DFT results

With r2SCAN+rVV10, we obtain for bismuth manganese selenide (Bi6MnSe10) (space group R-3m, no. 166) a magnetization of 0.12 T.
With r²SCAN, we obtain for platinum scandium oxide (Pt2ScO6) (space group P-31m, no. 162) a magnetization of 0.11 T and a P(EF) of -95 %.
Calculations on CaY2Mg6 (space group P6/mmm) with r²SCAN yield a magnetization of 0.033 T and a P(EF) of 1 %.
Calculations on cubic Laves phase ScFe2 with r²SCAN yield a magnetization of 0.89 T and a P(EF) of -30 %. Experiment gives ScFe2 (P63/mmc) a net moment of 0.967 μB/atom (at 4.2 K, by magnetometry).
Calculations on K3U3GeS8 (space group R-3m, no. 166) with r2SCAN+rVV10 yield a magnetization of 0.20 T and a P(EF) of 100 %.
Calculations on intermetallic Sc5Mg4Zn2 (space group Pbam, no. 55) with r²SCAN yield a magnetization of 0.042 T and a P(EF) of 10 %.
With r²SCAN, we obtain for ZrNi9Zn2 (space group P4/mmm) a magnetization of 0.23 T and a P(EF) of -66 %.
With r2SCAN+U, we obtain for francium lithium molybdenum fluoride (Fr2LiMoF6) (space group Fm-3m, no. 225) a magnetization of 0.20 T.
Calculations on CoMnFe(PO4)3 (space group Pm, no. 6) with r2SCAN+U yield a magnetization of 0.028 T.
Calculations on Zr2CoZn16 (space group R3m) with r²SCAN yield a magnetization of 0.064 T and a P(EF) of -1 %.
Calculations on rubidium plutonium chloride (Rb3PuCl7) (space group Cm, no. 8) with r2SCAN+rVV10 yield a magnetization of 0.13 T.
Calculations on intermetallic Ce2Co15Al2 (space group R-3m, no. 166) with r²SCAN yield a magnetization of 1.02 T and a P(EF) of -52 %.
With r²SCAN, we obtain for lanthanum zinc germanide (La5Zn2Ge) (space group I4/mcm, no. 140) a magnetization of 0.032 T and a P(EF) of -32 %.
With r²SCAN, we obtain for intermetallic Co4NiPt5 (space group P4/mmm, no. 123) a magnetization of 0.97 T and a P(EF) of -63 %.
Calculations on intermetallic HfCo8Zn3 (space group P3m1, no. 156) with r²SCAN yield a magnetization of 0.97 T and a P(EF) of -60 %.
Calculations on lithium nickel titanium oxide (Li5Ni3Ti2O10) (space group P-1, no. 2) with r2SCAN+U yield a magnetization of 0.33 T.